Computed values

Pb2Cd [I4/mmm], on the lattice of Pb2In; PBE (remark: doubtful); electronic density of states near the Fermi level (within about 0.2 eV): 0.541 states/eV per atom
Ru2NiCu [R-3m]; LDA (remark: doubtful: it includes the strain energy of another functional's geometry); heat of formation: 0.25 eV atom⁻¹
As2STe2 [R3m]; HSE06@PBE; theoretical minimum direct band gap: 0.504 eV
tungsten rhenium oxide WRe₃O₁₂ [No. 25]; optB88-vdW (remark: doubtful); electronic density of states near the Fermi level (within about 0.4 eV): 0.355 states/eV per atom
indium monobismuthide (InBi) [No. 216], -0.8% biaxial strain in the (110) plane; PBE (remark: doubtful); electronic density of states near the Fermi level (within about 0.2 eV): 0.114 states/eV per atom
BN, sheet; HSE06@PBE; theoretical band gap Eg: 5.65 eV
potassium manganese phosphide KMnP [No. 129], +3% biaxial strain in the (001) plane; PET-OMat-S (machine-learned potential) (remark: not the ground state); V/N: 26.8 Å^3/atom; vs experimental value: unstrained KMnP (P4/nmm): volume 22.77 Å³/atom (diffraction)
Rh-Ni-Cu-Al compound RhNi₃CuAl₅ [No. 99]; r2SCAN; mass density: 6.461 g/cm3; mean NN distance: 2.504 angstrom; unit-cell parameter a: 2.905 angstrom; lattice parameter c: 14.55 angstrom; mean Rh-site bond distance (CN = 14): 2.724 angstrom
cobalt nickel silicide Co₂NiSi₆ [No. 164]; PBE; V/N: 12.9 Å^3/atom
NiPbC [F-43m]; MACE-MPA-0 (machine-learned potential); V/N: 15.8 Å^3/atom
TlAlPAs [R3m]; PBE; theoretical minimum direct band gap: 0.199 eV
Na₄SeSO₈ [No. 22], -1.2% uniaxial strain along [100]; r2SCAN; average electron effective mass: 0.64 m0